Computed values

According to mTASK, hexagonal manganese diboride (MnB₂) (No. 191) (+2.4% uniaxial deformation along [0001], cell otherwise fixed) has a density of states within about 0.4 eV of the Fermi level of 0.090 states/eV per atom and a largest spin moment on one atom of 3.390 μB. In the lab, unstrained MnB2 (P6/mmm) shows an ordered moment of 2.6 μB (powder, for Mn, neutron diffraction). At the SCAN level, TaMo2Si3C6 (P3m1) shows a density of states within about 0.4 eV of the Fermi level of 0.393 states/eV per atom. At the r²SCAN level, Hf4CoNi3Ge4 (I-42m) (+2% biaxial strain in the (001) plane, other dimensions held) shows a density of states within about 0.4 eV of the Fermi level of 0.619 states/eV per atom and a mean in-plane stress, positive in tension of 6.424 GPa. According to HISS, Co6Li2CdSi3 (Cmmm) (on the lattice of Co6Zn2CdSi3) (remark: doubtful: the cells may be in different spin or electronic states, so their differences needn't come from the stated change) has a density of states within about 0.4 eV of the Fermi level of 0.230 states/eV per atom. At the HSE level, monoclinic SnNi₂Sr₂Si₃ (No. 8) (+1.5% strain applied along the [100] axis) shows a density of states within about 0.4 eV of the Fermi level of 0.324 states/eV per atom, an energy relative to the unstrained cell of 1.558 meV/atom and a uniaxial stress, positive in tension of 1.653 GPa. According to HSEsol, hexagonal TiLa₃Sb₅ (No. 193) (remark: doubtful) has a density of states within about 0.4 eV of the Fermi level of 0.261 states/eV per atom. At the r2SCAN+rVV10 level, hexagonal Laves phase Os₂Y (+1.2% equibiaxial strain in (0001)) shows a density of states within about 0.4 eV of the Fermi level of 0.917 states/eV per atom. According to r²SCAN, hexagonal CuSc₆TeSe (No. 174) has a density of states within about 0.4 eV of the Fermi level of 1.004 states/eV per atom. At the r²SCAN level, monoclinic Pd₇Mn₃ (No. 12) (spins antiparallel between neighbouring (010) planes) shows a density of states within about 0.4 eV of the Fermi level of 0.599 states/eV per atom and a largest spin moment on one atom of 4.119 μB. At the r²SCAN level, rhombohedral Al₄Cu₂Fe (No. 160) shows a density of states within about 0.4 eV of the Fermi level of 0.371 states/eV per atom. At the r²SCAN level, tetragonal Mg₃Zr₂Hf (No. 139) (-1% equibiaxial strain in (110)) shows a density of states within about 0.4 eV of the Fermi level of 0.658 states/eV per atom, an energy relative to the unstrained cell of 0.776 meV/atom and a mean in-plane stress, positive in tension of -0.562 GPa. At the GGA-PBEsol level, orthorhombic V₃Sn₃C₄Ge₂ (No. 25) (fixed Sn₃Si₃C₄Ge₂ cell) shows a density of states within about 0.4 eV of the Fermi level of 0.643 states/eV per atom.